Computed values

YbPtSn [P-62m, no. 189] | DFT-PBEsol | electron–phonon coupling constant times mean square phonon energy 34 meV² | logarithmic average phonon frequency ω$_{log}$ 9.9 meV
Cs$_2$S$_3$ [Cmc2$_1$, no. 36] | r²SCAN+rVV10 | net magnetization 0.0 Bohr magnetons per atom
LaB$_3$N$_4$ [P-6m2, no. 187] | DFT (r2SCAN) | formation energy from the elements -1.3 eV/atom
SrMgF$_4$ [Cmc2$_1$, no. 36] | DFT (r2SCAN) | mean atomic volume 13 Å³ per atom; vs expt.: SrMgF4 (P21): volume = 13.31 Å³/atom (298 K, diffraction)